Formula & Space group & System & Method & Remark & Result & measured \\
\hline
2H-SiC & P6_3mc, No. 186 & - & GW (G0W0@PBE) & - & calculated E_gap 3.2 eV & band gap = 3.2 eV (2H) \\
AuI & P42/ncm & +3% biaxial strain in the (001) plane & PBE+D3(BJ) & - & mean atomic volume 32 Å^3/atom & unstrained AuI (P42/ncm): volume = 32.48 Å³/atom (diffraction) \\
BaMn2Ga2O6 & I-42m & - & PBE+U & - & cell parameter a 10.29 Å; lattice parameter c 7.453 Å & - \\
Pt7Sb & Fm-3m & - & GFN1-xTB (tight binding) & - & mean atomic volume 16 Å^3/atom & - \\
PbPdO2 & Imma, No. 74 & - & DFT (r2SCAN) & - & mean atomic volume 15 Å^3/atom & volume = 15.05 Å³/atom (diffraction) \\
Mg3ZnO4 & Cmmm & - & DFT (PBEsol) & - & εs 13 & - \\
γ-Ge3N4 & Fd-3m, No. 227 & - & DFT-LDA & - & cell parameter a 8.184 Å; calculated density 6.638 g/cm³; ⟨dNN⟩ 1.914 Å; minimum first-shell coordination distance d_min of Ge 1.888 Å; longest Ge bond length in the first coordination shell 1.981 Å & a = 8.213 Å (powder, X-ray diffraction), density = 6.57 g/cm³ (γ, spinel) \\
In6TeS2Se3 & - & nanosheet, -1.2% equibiaxial in-plane strain & PET-MAD-S 1.6 (machine-learned potential) & - & total energy per atom referenced to zero strain 2.302 meV/atom; average in-plane stress (tensile positive) -0.909 N/m & - \\
WNb2CN2 & P-6m2, No. 187 & - & DFT (PBE) & doubtful: it includes the strain energy of another functional's geometry & ΔHf -0.6 eV/atom & - \\
Hf4Al2CN & P-3m1 & - & DFT (PBE) & - & mean atomic volume 16 Å^3/atom & - \\
6H-ZnS & - & - & DFT (PBE) & - & electron effective mass m* 0.17 m_0 & ZnS (F-43m): electron mass = 0.2 m_e (infrared cyclotron resonance in pulsed fields) \\
RuCoNiSi6 & Imm2, No. 44 & - & DFT (PBE) & - & near-Fermi-level density of states (DOS, window half-width ≈ 0.2 eV) 0.376 states/eV per atom & - \\
HfZr2SiO8 & Amm2, No. 38 & - & LAK & doubtful: it includes the strain energy of another functional's geometry & ΔHf -3.4 eV/atom & - \\
Ba2SrTi3O9 & P4/mmm, No. 123 & uniaxial [001] strain of -1% & hybrid DFT (HSE06) & - & calculated lowest direct band-gap energy E_dir 3.329 eV & - \\
PbSnSe2 & P4mm, No. 99 & - & DFT-LDA & - & mean atomic volume 26 Å^3/atom & - \\
Fe2Co3Ni3 & P4mm, No. 99 & - & PET-OMat-S (machine-learned potential) & - & B0 171 GPa & - \\
KLiTe & P4/nmm & +2% biaxial strain in the (001) plane, other dimensions held & DFT (PBE) & without LO-TO splitting & highest phonon wavenumber at q = 0 (without LO–TO splitting) 312 1/cm & - \\
Sr4Co3F14 & P-62m, No. 189 & - & PBE+U & - & largest on-site spin moment 2.770 Bohr magnetons & - \\
Hf2TiN2O & I4/mmm, No. 139 & at 16 GPa & DFT (PBE) & - & mean atomic volume 10 Å^3/atom & - \\
wurtzite ZnO & P63mc & +3% biaxial strain in the (0001) plane, other dimensions held & GW (G0W0@PBE) & - & calculated lowest direct band-gap energy E_dir 1.880 eV & unstrained ZnO (P63mc): band gap = 3.2 eV (300 K) \\
tetragonal BiFeO3 & - & under biaxial strain of -0.8% in the (001) plane & mBJ & - & electron effective mass m* 2.29 m_0 & - \\
Ti3IrSi4 & Pm, No. 6 & (001) in-plane biaxial strain of +1%, no out-of-plane cell relaxation & DFT (r2SCAN) & - & near-Fermi-level density of states (DOS, window half-width ≈ 0.2 eV) 0.487 states/eV per atom; total energy per atom referenced to zero strain 3.232 meV/atom; average in-plane stress (σxx + σyy)/2 (tensile > 0) 3.884 GPa & - \\
PdPtAsI & P3m1, No. 156 & - & DFT (PBEsol) & doubtful & ⟨vF⟩ 3.295 10⁵ m/s & - \\
Mn5S4Se & R3m & on the lattice of Cd5S4Se & DFT (PBEsol) & - & largest on-site spin moment 4.427 Bohr magnetons & - \\